Simulation summary

| formula | symmetry | system | method | remark | result | experiment |
|---|---|---|---|---|---|---|
| LaSO | Cmce | (110) surface, 10.9 Å film | DFT-LDA | - | computed electronic band gap 1.62 eV | LaSO (Cmce): optical gap = 2.56 eV (the onset of absorption within the sulphur pairs, at an unstated temperature, by diffuse reflectance, on a powder) |
| LaRhGe3 (lanthanum rhodium germanide) | I4mm, #107 | - | DFT (PBE) | - | formation enthalpy -0.76 eV/atom | - |
| 2H graphite (C) | - | N_C (site 1 of 2), doped with 2.08% nitrogen | r2SCAN meta-GGA | doubtful | total magnetization of the cell 0.259 μB; largest on-site spin moment 0.027 μB | - |
| In4Te2SeS | Cm, #8 | - | PET-MAD-S 1.6+D3(BJ) (machine-learned potential) | - | volume per atom 31.4 Å3/atom | - |
| ScAlCl6 | R-3 | Hg substituting for Al, 1 in 4 | r2SCAN meta-GGA | doubtful: it includes the strain energy of another functional's geometry | energy of substitution 5.60 eV | - |
| SnGe (tin germanide) | P3m1, #156 | Bi_Ge (next to 4 Ge), 1-in-12 replacement | optB88-vdW | - | DOS within ~0.4 eV of EF 0.192 states/eV per atom | - |
| (100) theta-Al2O3 surface | - | slab thickness = 22.9 Å | DFT-LDA | - | valence band maximum below the vacuum level 7.11 eV | - |
| (110) cubic InN surface | - | slab thickness = 14.3 Å | HSE06 hybrid DFT | - | computed electronic band gap 0.86 eV | bulk InN (zincblende, F-43m): band gap = 0.61 eV (direct) |
| (010) ferroelectric NaNO2 surface | - | slab thickness = 10.8 Å | DFT (PBE) | - | conduction band minimum below the vacuum level 4.33 eV | - |
| YSc2In2N5 (yttrium scandium indium nitride) | Immm, #71 | (010) face, slab thickness = 7.0 Å | SevenNet-0 (machine-learned potential) | - | surface energy per unit area 0.90 J/m2 | - |
| Ge2SnN4 | I-42d, #122 | - | DFT (PBE) | - | ρ 5.923 g/cm3; mean NN distance 1.904 Å; a 7.091 Å; c-axis lattice parameter 7.136 Å; Sn–neighbour distance averaged over the 4 closest atoms 2.053 Å | - |
| (11-20) TlInS2-III surface | P6_3/mmc, #194 | slab thickness = 3.8 Å | DFT (PBEsol) | - | valence band maximum below the vacuum level 5.71 eV | - |
| InP (indium phosphide) | P6_3/mmc, #194 | (10-10) face, slab thickness = 6.7 Å | DFT (PBE) | - | WF 5.25 eV | InP (zincblende, F-43m): work function = 4.65 eV (5e+15 carriers per cm³, 300 K, n-type, photoemission) |
| (001) C54 TiSi2 surface | - | slab thickness = 4.3 Å | PET-OMat-S (machine-learned potential) | - | surface energy per unit area 1.63 J/m2 | - |
| MoSTe | P3m1, #156 | - | rev-vdW-DF2 | - | computed E_gap (HOMO-LUMO) 0.000 eV | - |
| LiCrF4 (lithium chromium fluoride) | P2/m, #10 | - | PBE+U | - | magnetization M 0.50 Bohr magnetons per atom | - |
| InAl2P3 (indium aluminum phosphide) | I-4m2, #119 | (100) face, slab thickness = 5.9 Å | optB88-vdW | - | conduction band minimum below the vacuum level 5.21 eV | - |
| (10-10) intermetallic AuAg surface | R-3m, #166 | slab thickness = 5.1 Å | DFT (PBE) | - | surface energy per unit area 0.79 J/m2 | - |
| SnSi9 (tin silicide) | R3m, #160 | Sb_Sn, 1-in-4 replacement | r2SCAN meta-GGA | - | a 3.925 Å; c-axis lattice parameter 48.09 Å; average bond length at the dopant site (4 nearest neighbors) 2.561 Å; volume change per atom -0.372 % | - |
| (110) zinc blende AlN surface | - | slab thickness = 6.2 Å | PBE+D3 | - | surface energy per unit area 2.73 J/m2 | - |
| Sb2SSeI2 | P21/m | neutral Se-on-S antisite, 24-atom cell | HSE06@PBE | - | computed widest gap in the density of states around EF 1.981 eV; computed E_gap (HOMO-LUMO) 1.981 eV | - |
| Pt2GeSi | - | (100)-oriented film, thickness ≈ 7 Å, indexed as {110} in the underlying tetragonal cell, Zr substituted for the outermost Ge | DFT (PBEsol) | - | WF 3.16 eV | - |
| (001) GeSiO4 surface | P-42_1m, #113 | slab thickness = 5.6 Å | PBE+D3 | - | conduction band minimum below the vacuum level 5.21 eV | - |
| Zn6S4SeTe | P3m1, #156 | Bi_Te, 1-in-4 replacement | PET-OMat-S (machine-learned potential) | - | energy of substitution 1.58 eV | - |